Calculated properties

Pb2NbIrO6 in P4/mmm, No. 123, ordered P4/mmm structure with 33% unlike-atom pairs by PBEsol → electronic density of states near the Fermi level (within about 0.4 eV) 0.262 states/eV per atom, ΔE vs. Fm-3m order 62.60 meV per atom
Ga6P2BiSb3 in P3m1, No. 156 by r2SCAN → cell volume per atom 26.4 Å³/atom
CdAuF5 in P-1, -1.5% biaxial strain in the (001) plane by HSE06 → lattice constant a 4.140 Å, b 5.209 Å, lattice parameter c 5.963 Å, mass per unit volume 5.565 g/cm3, ⟨dNN⟩ 1.962 Å, minimum first-shell distance around Au 1.916 Å
MgRh4Ga3 in Cmmm, No. 65 by PET-OMAD-S (machine-learned potential) → bulk modulus 172 GPa
ordered Ta0.5Nb0.5S2 in P2/m, No. 10 by rev-vdW-DF2 → cell volume per atom 19.6 Å³/atom
MnAg3Se4 in I-42m, No. 121, alternating spin-up and spin-down (101) planes by PBEsol → mass per unit volume 6.071 g/cm3, ⟨dNN⟩ 2.377 Å
CaAg2GeS4 in I-42m, -0.5% uniaxial strain along [001] by LDA → electronic density of states near the Fermi level (within about 0.2 eV) 0.012 states/eV per atom
BiSbTe in Pnma, No. 62 by vdW-DF2 → polycrystalline transverse sound velocity 1.168 km/s, elastic-constant Debye temperature TD 113.1 K
Mg3MnO4 in Pmmm, No. 47 by LDA → heat of formation -2.58 eV per atom
FrKGaAgCl6 in F-43m, No. 216 by PET-MAD-S 1.6 (machine-learned potential) → G_VRH 15.74 GPa, VRH-averaged elastic modulus E 40.82 GPa, elastic stiffness c11 56.54 GPa, elastic stiffness c12 21.86 GPa, elastic stiffness c44 14.76 GPa, ν_VRH 0.296
Zr3NiO in Cmcm, -0.5% uniaxial strain along [100] by r2SCAN → lattice constant a 3.318 Å, b 10.97 Å, lattice parameter c 8.798 Å, mass per unit volume 7.227 g/cm3, ⟨dNN⟩ 2.364 Å, minimum first-shell distance around Ni 2.646 Å
SrLaVO4 in Fmm2, No. 42 by r2SCAN → calculated VBM–CBM gap 0.00 eV
KAlHf2O6 in Amm2, No. 38 by PBEsol → heat of formation -2.93 eV per atom
MnRhP in P-62m by optB88-vdW (remark: doubtful: it includes the strain energy of another functional's geometry) → heat of formation -0.52 eV per atom
Ba2PrRuO6 in P4/mmm, No. 123, uniaxially strained by +4.5% along [100] by HLE17 (remark: doubtful) → net magnetic moment μ 0.41 μ_B/atom
Sc4In3N7 in I4/mmm, No. 139, under 3 GPa pressure by mBEEF → cell volume per atom 11.9 Å³/atom
Zn2In2GaGe in P-1, No. 2, ordered P-1 structure with 33% unlike-atom pairs by HSE06 (remark: doubtful: it includes the strain energy of another functional's geometry) → ΔE vs. P1 order 4.072 meV per atom
Zr2PbB in R-3m, No. 166, in the unit cell of Zr2GaB by HSE06 → electronic density of states near the Fermi level (within about 0.2 eV) 0.265 states/eV per atom
Sn3N4 in Pnma by GAM → heat of formation 0.61 eV per atom
Ta3AgAu in Cm by vdW-DF-C09 (remark: doubtful: it includes the strain energy of another functional's geometry) → ΔE vs. I4mm order 1.210 meV per atom
zinc-blende magnesium selenide by r2SCAN → bulk modulus 48 GPa; vs measured: MgSe (Fm-3m): bulk modulus = 62.8 GPa (powder, energy-dispersive X-ray diffraction under pressure)
platinum pernitride (PtN2) in Pa-3, No. 205, -1% (111) biaxial strain by r²SCAN+rVV10 → cell volume per atom 9.2 Å³/atom
BaBiCuS3 in Cmcm by HSE06 → calculated VBM–CBM gap 2.34 eV
MgFeC2O6 in R-3, No. 148 by LAK (remark: doubtful: it includes the strain energy of another functional's geometry) → heat of formation -1.90 eV per atom
Pb2CdSnTe4 in P4mm, No. 99, ordered P4mm structure with 29% unlike-atom pairs by r2SCAN → cell volume per atom 32.7 Å³/atom
VHfSe3Te in Pm, No. 6 by HSE06+D3(BJ) → net magnetic moment μ 0.26 μ_B/atom
Ni2Pd4Ge3 in Amm2, No. 38, +1% (001) biaxial strain by PBEsol → electronic density of states near the Fermi level (within about 0.2 eV) 0.325 states/eV per atom, strain energy 1.270 meV per atom, average in-plane stress (tensile positive) 1.611 GPa
CdNbO3 in R-3m, No. 166, in the unit cell of CuNbO3 by LDA (remark: doubtful: a control may not isolate what it is meant to, or may not be quite as described) → calculated VBM–CBM gap 0.00 eV
Nb2MnSe4 in C2/m, No. 12, alternating spin-up and spin-down (110) planes by HSE06 → net magnetic moment μ 0.00 μ_B/atom
MnFe3Pd3Ni in Pmm2, No. 25, +0.8% (001) biaxial strain by r2SCAN → lattice constant a 2.745 Å, b 3.668 Å, lattice parameter c 10.77 Å, mass per unit volume 9.195 g/cm3, ⟨dNN⟩ 2.617 Å, minimum first-shell distance around Ni 2.579 Å
Ga2AlAs2Sb in P3m1, No. 156 by WC → cell volume per atom 25.3 Å³/atom
MnCo5Ga2 in I4/mmm, No. 139, +1% (110) biaxial strain by PBEsol → lattice constant a 4.009 Å, lattice parameter c 11.38 Å, mass per unit volume 8.881 g/cm3, ⟨dNN⟩ 2.443 Å, minimum first-shell distance around Ga 2.487 Å, longest Ga bond length in the first coordination shell 2.489 Å